Calculated properties

Crystal & Space group & System & Functional & Average volume per atom [Å3/atom] & experiment \\
\hline
AmBaO$_2$ & R$\bar{3}$m, no. 166 & - & r2SCAN & 18 & - \\
BeCdK$_4$O$_4$ & I222, no. 23 & - & r2SCAN & 16 & - \\
sodium cadmium phosphate & Fdd2, no. 43 & - & r2SCAN+rVV10 & 18 & NaCdPO4 (Pna21): volume 12.71 Å³/atom (diffraction) \\
Rb4P2S6 & C2/m & - & r2SCAN & 33 & - \\
LaAg3O6 & C2/m & - & r2SCAN+rVV10 & 14 & - \\
lithium orthothiostannate & I$\bar{4}$2m, no. 121 & - & r2SCAN+rVV10 & 21 & - \\
NiReZr$_2$ & Fm$\bar{3}$m, no. 225 & - & r2SCAN+rVV10 & 17 & - \\
MgSc2Te4 & Fd-3m & - & r2SCAN+rVV10 & 31 & - \\
B1 cerium monocarbide & - & - & r2SCAN+rVV10 & 17 & - \\
lanthanum tritelluride & P2$_1$/m, no. 11 & - & rev-vdW-DF2 & 35 & - \\
HfCoGa5 & P4/mmm & - & r2SCAN & 16 & - \\
ordered W$_{0.5}$Mo$_{0.5}$O$_3$ & P2$_1$/m, no. 11 & NM calculation & r2SCAN+rVV10 & 13 & - \\
Ni$_6$Sn$_6$Ta$_5$ & Cm, no. 8 & - & r2SCAN & 18 & - \\
AcCuAlSi2 & I4mm & - & r2SCAN & 19 & - \\
Rh3InC & Pm-3m & - & r2SCAN & 14 & - \\
Al$_2$GaO$_6$Rh & R$\bar{3}$, no. 148 & - & r2SCAN & 9 & - \\
LiPbPd$_2$ & Fm$\bar{3}$m, no. 225 & - & PBE & 17 & volume 16.26 Å³/atom (diffraction) \\
N$_2$SeTh$_2$ & P$\bar{3}$m1, no. 164 & - & r2SCAN+rVV10 & 20 & - \\
Bi$_2$IO$_4$Y & P4/mmm, no. 123 & - & r2SCAN & 19 & volume 18.14 Å³/atom (diffraction) \\
lanthanum oxybromide & P4/nmm, no. 129 & - & r2SCAN+rVV10 & 21 & volume 21.07 Å³/atom (diffraction) \\
N$_2$TiV & R$\bar{3}$m, no. 166 & - & r2SCAN & 9 & - \\
GeI$_2$La$_2$ & R$\bar{3}$m, no. 166 & - & r2SCAN+rVV10 & 37 & volume 37.51 Å³/atom (diffraction) \\
Tl2Mo9S11 & R-3c & - & r2SCAN & 21 & Tl2Mo9S11 (R-3): volume 20.09 Å³/atom (diffraction) \\
AgAuO$_4$Sc$_2$ & R$\bar{3}$m, no. 166 & - & HSE06 & 14 & - \\
PaSeSi & P4/nmm, no. 129 & - & r2SCAN & 22 & - \\
CsS$_2$Sc & R$\bar{3}$m, no. 166 & - & r2SCAN+rVV10 & 26 & - \\
AlBaHSi & P3m1, no. 156 & - & r2SCAN+rVV10 & 21 & - \\
YAg & Pm-3m & - & r2SCAN & 24 & volume 23.70 Å³/atom (diffraction) \\
As$_2$Ir$_2$La & P4/nmm, no. 129 & - & r2SCAN & 19 & - \\
InIrO$_8$V$_2$ & C2/m, no. 12 & - & r2SCAN & 13 & - \\
Er$_2$LiNi$_2$ & P4/mbm, no. 127 & - & r2SCAN & 19 & - \\
RbOH & Pnma & - & PBE0 & 18 & - \\